| compound | symmetry | functional | remark | volume [Å³/atom] | measured |
|---|---|---|---|---|---|
| BiLaMgBaO₅ | No. 44 | optPBE-vdW | - | 15.6 | - |
| Cr₃OsS₄ (chromium osmium sulfide) | No. 2 | r2SCAN | - | 13.9 | - |
| ordered Ta₀.₇₅Nb₀.₂₅W₂ | No. 8 | PET-OMAD-S (machine-learned potential) | - | 16.3 | - |
| Ta₆Mo intermetallic | No. 148 | PBEsol | - | 17.3 | - |
| La₅PtZn₄ intermetallic | No. 123 | PET-OMAD-S (machine-learned potential) | - | 24.7 | - |
| V₂Rh₂In intermetallic | No. 139 | r2SCAN | - | 14.8 | - |
| GaAlP2 | R-3m | r2SCAN | - | 20.8 | - |
| zinc-blende BP | No. 216 | r2SCAN | - | 11.6 | volume = 11.68 Å³/atom (diffraction) |
| GeSe₂ | No. 43 | PBEsol | - | 28.8 | - |
| Y₃GaAl₃N₇ (yttrium gallium aluminum nitride) | No. 8 | HSE06 | - | 13.4 | - |
| Hf₅RuRh₄ intermetallic | No. 123 | PET-MAD-S 1.6 (machine-learned potential) | - | 17.3 | - |
| Y3Cu2 | Cmmm | PBEsol | - | 23.1 | - |
| Mn₅BeTe₆ (manganese beryllium telluride) | No. 8 | MACE-MPA-0 (machine-learned potential) | not the ground state | 31.2 | - |
| Al₂GaInP₂SbAs | No. 8 | PET-OMat-S+D3(BJ) (machine-learned potential) | - | 24.1 | - |
| Ta₄C₂Se₃S | No. 6 | HSE06+D3(BJ) | - | 15.9 | - |
| Ga₂Te₄Se | No. 12 | r2SCAN+D3(BJ) | - | 30.6 | - |
| PbBa₂Br₃I₃ | No. 189 | HSE06 | - | 35.8 | - |
| Fe₈Ni intermetallic | No. 139 | PET-OMat-S (machine-learned potential) | - | 11.5 | - |
| Ba₂SO₅ | No. 5 | LDA | - | 17.1 | - |
| Y₄BS₃ | No. 65 | PBEsol | - | 20.1 | - |
| Au3Cu7 | C2/m | PBEsol | - | 13.1 | - |
| Hf₃TiCrN₄ (hafnium titanium chromium nitride) | No. 8 | r2SCAN | - | 11.8 | - |
| Hf₄Bi₇Sb (hafnium bismuth antimonide) | No. 121 | r2SCAN+SOC | - | 26.6 | - |
| TiV₃ intermetallic | No. 129 | r2SCAN | - | 14.3 | - |